Simulation summary

compound & symmetry & method & result & experimental value \\
\hline
monoclinic FrCrV2O7 & P2/c, No. 13 & r2SCAN+U & magnetization 0.23 T & - \\
rhombohedral CaCo3 & R-3m, No. 166 & r²SCAN & magnetization 0.92 T; spin polarisation P(E_F) -56 % & - \\
cubic TaMnFeCo & F-43m, No. 216 & r²SCAN & magnetization 1.14 T; spin polarisation P(E_F) 76 % & - \\
Y2MnGa6 & Fm-3m & r²SCAN & magnetization 0.18 T; spin polarisation P(E_F) 1 % & - \\
La6NiRu2 & C2/m & r²SCAN & magnetization 0.031 T; spin polarisation P(E_F) 12 % & - \\
monoclinic FeCr2S4 & C2/m, No. 12 & r²SCAN & magnetization 0.20 T & FeCr2S4 (normal spinel, Fd-3m): saturation moment per atom = 0.2686 μB (single crystal, 4.2 K, SQUID magnetometry) \\
orthorhombic Ca8In2Al & Immm, No. 71 & r²SCAN & magnetization 0.012 T; spin polarisation P(E_F) 30 % & - \\
Ca3LaAg2 & Pmc21 & r²SCAN & magnetization 0.012 T; spin polarisation P(E_F) -4 % & - \\
cubic MgCrZn4 & F-43m, No. 216 & r²SCAN & magnetization 0.52 T; spin polarisation P(E_F) -51 % & - \\
monoclinic Rb2NpO2F4 & C2/m, No. 12 & r2SCAN+U & magnetization 0.072 T & - \\
orthorhombic Pd14PtAg & Amm2, No. 38 & r²SCAN & magnetization 0.28 T; spin polarisation P(E_F) -61 % & - \\
monoclinic Ba3Ti20O40 & C2/m, No. 12 & r2SCAN+U & magnetization 0.030 T & - \\